First-principles data

Crystal; Symmetry; Case; Functional; Remark; Theoretical minimum vertical gap between the valence and conduction bands [eV]; measured
cubic Ba2YTaO6; -; -; DFT-HSE06; -; 5.00; band gap = 4.6 eV (powder, diffuse reflectance)
c-BP; -; with r2SCAN cell and atomic positions; TASK; -; 3.55; BP (F-43m): smallest direct gap = 4.25 eV (film, photo- and electroreflectance)
GaN; -; with r2SCAN cell and atomic positions; QSGW; -; 4.24; band gap = 3.5 eV (wurtzite)
Sr3Ga3TaSi2O14; P321; -; HSE06, corrected for spin-orbit coupling; -; 5.89; -
rutile NiF2; P42/mnm, tetragonal; -; DFT-HSE06; -; 5.97; band gap = 9.0 eV
Li2PbGeS4; I-42m; on the r2SCAN structure; G0W0@r2SCAN, plus r2SCAN's shift by spin-orbit coupling; -; 2.75; -
alpha-Bi2O2(SeO3); -; -; RPBE; it relaxed far from the starting structure; 3.11; -
K2AgVS4; Fddd; on the r2SCAN+rVV10 structure; QSGW; -; 2.98; -
chromite (FeCr2O4); -; -; r2SCAN0; -; 4.31; FeCr2O4 (Fddd): band gap = 2.5 eV (single crystal, 10 K, optical conductivity onset from reflectivity)
tetragonal CsAuCl3 perovskite; I4/mmm; -; DFT-PBEsol; -; 0.57; -
Bi2O2Se; I4/mmm, tetragonal; -; HSE06, corrected for spin-orbit coupling; -; 1.73; -
K3SmAs2S8; C2/c, monoclinic; -; r2SCANh; 4f levels left out; 2.94; band gap = 2.2 eV (UV/vis/NIR spectroscopy)
chalcostibite CuSbS2; Pnma, orthorhombic; -; r2SCAN0; -; 2.42; smallest direct gap = 1.6 eV (300 K, optical absorption)
Pd3P2S8; P-3m1, trigonal; -; r2SCAN+D3; -; 1.84; -
SrO2; I4/mmm, tetragonal; -; LAK; -; 3.62; -
LaCuOSe; P4/nmm; on the r2SCAN structure; PBE0; -; 3.41; band gap = 2.82 eV